compound; space group; case; experimental value; method; remark; result
BeZnTe2; Pna2_1, no. 33; (010) face, 16.5 Å thick; -; HSE06; -; calculated lowest direct band-gap energy E_dir 3.087 eV
AgIBr2; C2/m, no. 12; (100) face, 14.7 Å thick; -; r²SCAN+D4; -; valence band maximum below the vacuum level 5.87 eV
BaCuSn; P63/mmc; -; -; r2SCAN; -; "a 4.506 angstrom; c 10.31 angstrom"
orthorhombic PtSi; -; -; volume = 14.95 Å³/atom (diffraction); MACE-MPA-0 (machine-learned potential); -; cell volume per atom 15.2 A^3/atom
Na3HClF; C2/m, no. 12; -; -; r²SCAN+D3(BJ); doubtful: it includes the strain energy of another functional's geometry; energy of mixing ΔE_mix (reference states: Na3HF2 and Na3HCl2, both in space group P-3m1) 61.02 meV per atom
Hf5CuZn4; P4/mmm, no. 123; -; -; PBEsol; -; "elastic stiffness constant C33 155.4 GPa; elastic stiffness constant C44 73.99 GPa; Poisson's ratio νH in the Hill approximation 0.347; polycrystalline longitudinal sound velocity 3.992 km/s; transverse wave speed cT in a polycrystalline solid 1.931 km/s; Debye temperature derived from elastic moduli 250.8 K"
Cs2InCrI2Cl4; I4/mmm, no. 139; -; -; HSE06; doubtful: the cell and its end members may not have kept one structure; energy of mixing ΔE_mix (reference states: Cs2InCrCl6 and Cs2InCrI6, both in space group Fm-3m) 21.57 meV per atom
ScSbS3; P21/m; sheet, 2 layers; -; LDA; -; hole effective mass (harmonic mean over directions) 0.716 mₑ
ZrPd2Si2; Cmc21; neutral Si vacancy (5-fold site), 30-atom cell; -; HSE06; -; density of states within about 0.4 eV of the Fermi energy 0.358 states/eV per atom
Rb2LiAlF6; P-3m1, no. 164; (11-20) face, 8.8 Å thick; -; HSE06; -; surface energy γ 0.29 J/m^2
MnPd7; Fm-3m, no. 225; neutral H_i, 32 atoms per supercell; -; HSE12; not the ground state; "density of states within about 0.4 eV of the Fermi energy 0.386 states/eV per atom; spin polarization ratio near the Fermi energy -62.83 %; total magnetic moment per cell 27.37 Bohr magnetons; maximum site-projected spin moment 4.510 Bohr magnetons"
Ba2RuAlO6; Fm-3m, no. 225; -; -; PBEsol; not the ground state; "density of states within about 0.4 eV of the Fermi energy 0.281 states/eV per atom; spin polarization ratio near the Fermi energy 27.86 %; arithmetic mean of the Voigt and Reuss shear moduli 100.0 GPa; isotropic Young's modulus in the Voigt–Reuss–Hill (VRH) scheme 251.3 GPa; elastic stiffness constant C11 268.5 GPa; elastic stiffness constant C12 123.4 GPa"
La4SeS3O4; Cm, no. 8; -; -; PBEsol; -; "density 5.728 g/cm3; average nearest-neighbor distance 2.303 angstrom; a 5.900 angstrom; unit-cell edge length b 13.24 angstrom; c 5.897 angstrom; conventional unit cell angle β 90.06 °"
Pd3NiCu2; P4/mmm; (110) surface, 6.2 Å film; -; HSE06; -; E_vac − EF 4.72 eV
Pt2Si; I4/mmm, no. 139; Rh_Si, 1 of 8 replaced; -; PBEsol; -; density of states within about 0.4 eV of the Fermi energy 0.503 states/eV per atom
α-Rb2Te; Pnma; (110) surface, 9.4 Å film; -; PBEsol; -; surface energy γ 0.19 J/m^2
Mg2ScZn; P4mm, no. 99; neutral Mg_Zn, 32 atoms per supercell; -; MS-PBEl; -; density of states within about 0.4 eV of the Fermi energy 0.650 states/eV per atom
FeCo4PdPt5Cu; Pm, no. 6; -; -; r²SCAN+rVV10; -; magnetic moment per atom 1.14 Bohr magnetons per atom
HfZrTiIn; Pmmm; -; -; vdW-DF-cx; doubtful: it includes the strain energy of another functional's geometry; energy of mixing ΔE_mix (reference states: HfTi2In and HfZr2In, both in space group P4/mmm) 7.712 meV per atom
YSc7; Fm-3m, no. 225; neutral O_i, 32 atoms per supercell; -; HISS; -; density of states within about 0.4 eV of the Fermi energy 1.256 states/eV per atom
YRh2Zn4; P4_2/mnm, no. 136; (100) face, 7.4 Å thick; -; HSE06; doubtful: it includes the strain energy of another functional's geometry; surface energy γ 1.48 J/m^2
In6Al7; R-3m, no. 166; (10-11) face, 9.5 Å thick; -; HSE06; -; E_vac − EF 4.01 eV
chalcopyrite CuAlTe2; -; In_Al, 1 of 8 replaced; undoped CuAlTe2 (I-42d): band gap = 2.06 eV; HSE06; -; "calculated width of the largest electronic gap close to EF 1.901 eV; calculated E_LUMO − E_HOMO 1.901 eV"
KZnB3O6; P-1; -; a = 6.744, b = 6.926, c = 7.072 Å (triclinic, edge-sharing BO4, 298 K, powder XRD, on the paper's own axes); HSE06; -; "a 6.865 angstrom; unit-cell edge length b 6.894 angstrom; c 7.069 angstrom"
chalcopyrite MgSiP2; I-42d; Ir substituting for Si, 1 in 10; -; r2SCAN; -; energy of substitution 1.73 eV
NbMoSn2S8; Pmm2, no. 25; neutral Mo_Sn (site 1 of 2), 24-atom supercell, elemental reference states; -; rev-vdW-DF2; doubtful: it includes the strain energy of another functional's geometry; formation energy -2.00 eV
rocksalt TiC; Fm-3m, no. 225; Cr_Ti, 1 of 16 replaced; -; r2SCAN; -; density of states within about 0.4 eV of the Fermi energy 0.279 states/eV per atom
Ba4Sr2AlGaO2; I4/mmm, no. 139; -; -; SevenNet-l3i5 (machine-learned potential); -; "arithmetic mean of the Voigt and Reuss shear moduli 15.61 GPa; isotropic Young's modulus in the Voigt–Reuss–Hill (VRH) scheme 39.80 GPa; maximum zone-centre vibrational frequency of the computational cell 242.1 cm-1; Poisson's ratio νH in the Hill approximation 0.275; polycrystalline longitudinal sound velocity 3.360 km/s; transverse wave speed cT in a polycrystalline solid 1.873 km/s"
WTe2; -; Sb_Te in a sheet, 1 of 24 replaced; -; r2SCAN; -; "calculated width of the largest electronic gap close to EF 1.084 eV; calculated E_LUMO − E_HOMO 0.000 eV"
Ge6SiC; R3m, no. 160; -; -; GFN1-xTB (tight binding); -; density of states within about 0.4 eV of the Fermi energy 0.159 states/eV per atom
NpSn3; P4/mmm, no. 123; Ca_Np, 1 of 8 replaced; -; rVV10; -; "density of states within about 0.4 eV of the Fermi energy 1.308 states/eV per atom; spin polarization ratio near the Fermi energy 8.42 %; total magnetic moment per cell 3.847 Bohr magnetons; maximum site-projected spin moment 3.859 Bohr magnetons"
Pb2SeTe; P4/mmm, no. 123; P_Se (site 1 of 2), 1 of 6 replaced; -; PBEsol; -; calculated E_LUMO − E_HOMO 0.000 eV